DFT results

orthorhombic GaTlPAs (space group Pmm2)
functional: PET-OMat-S (machine-learned potential)
volume per atom: 26.1 Å³/atom

C54 TiSi2 (space group Fddd), -0.5% uniaxial strain along [001]
functional: DFT-PBE
volume per atom: 14.1 Å³/atom
measured: unstrained TiSi2 (Fddd): volume 14.14 Å³/atom (diffraction)

Si4GeSn3 (space group P2)
functional: rVV10
volume per atom: 26.6 Å³/atom

monoclinic NbTaBi2O8 (space group Pm)
functional: PET-OMAD-S (machine-learned potential)
volume per atom: 13.9 Å³/atom